| Formula | Space group | System | Theory | Cell volume per atom [Å3/atom] | lab value |
|---|---|---|---|---|---|
| Be13C5N2 | R3m | - | r²SCAN | 6.8 | - |
| Cu2HgRuSe4 | P21/m | - | r²SCAN+rVV10 | 19.9 | - |
| Gd2Ni2O5 | Cmcm, no. 63 | - | r²SCAN+U | 14.3 | - |
| MgGe2O5 | P-1 | no spin | r²SCAN+U | 10.1 | - |
| Sc2SbS5 | C2/m, no. 12 | - | r²SCAN+rVV10 | 22.7 | - |
| Cu2TiO4 | P-1, no. 2 | - | r²SCAN | 10.8 | - |
| Al2SnAs2 | R3m, no. 160 | - | r²SCAN+rVV10 | 24.3 | - |
| CuCo2O3 | R3m, no. 160 | - | r²SCAN+U | 10.6 | - |
| NbWMn6 | Cmme, no. 67 | - | r²SCAN | 15.6 | - |
| Fe13Ni3 | Amm2, no. 38 | - | r²SCAN | 11.6 | - |
| Co4Ga | R-3m, no. 166 | - | r²SCAN | 11.4 | - |
| CuMgFeO3 | P2_1/c, no. 14 | - | r²SCAN+U | 10.7 | - |
| Ti2RuO6 | P2_1/c, no. 14 | - | r²SCAN | 10.5 | - |
| TiSeF8 | P2_1/c, no. 14 | - | r²SCAN+rVV10 | 14.5 | - |
| Ga8Si | I4/mmm | - | r²SCAN | 18.4 | - |
| ScNiC2 | Amm2, no. 38 | - | r²SCAN | 10.6 | - |
| Ba2Al2Se5 | C2/c, no. 15 | - | r²SCAN | 31.0 | - |
| Fe2Rh3Si | C2/m, no. 12 | - | r²SCAN | 13.0 | - |
| ScSbF6 | P4_2/mcm, no. 132 | - | r²SCAN+rVV10 | 13.0 | - |
| Be2InSi2N5 | P21 | - | r²SCAN | 9.3 | - |
| Lu3Sc5Ni8 | Pm-3m, no. 221 | - | r²SCAN | 16.3 | - |
| MoSbO5 | P1, no. 1 | - | r²SCAN+rVV10 | 12.4 | - |
| YZrAsS5 | P21/c | - | r²SCAN+rVV10 | 21.3 | - |
| Ca3RuCu2 | Cmcm, no. 63 | - | r²SCAN | 23.3 | - |
| PtSc2S4 | Immm | - | r²SCAN+rVV10 | 20.1 | - |
| Mn3FeIrPd3 | P4mm, no. 99 | - | r²SCAN | 14.3 | - |
| In2Te3 | C2/m, no. 12 | nonmagnetic calculation | r²SCAN+rVV10 | 36.5 | In2Te3 (F-43m): volume 35.18 Å³/atom (diffraction) |
| Nb5N4 | P31m | - | r²SCAN | 11.8 | - |
| LiCa2CuSeS2 | R3m, no. 160 | - | r²SCAN | 20.1 | - |
| SnVO3F | Pmn21 | - | r²SCAN+rVV10 | 11.4 | - |
| Na2Mg3Pb2 | C2/m | - | r²SCAN | 26.9 | - |
| Al2Hf3N5 | P3m1, no. 156 | - | r²SCAN | 11.2 | - |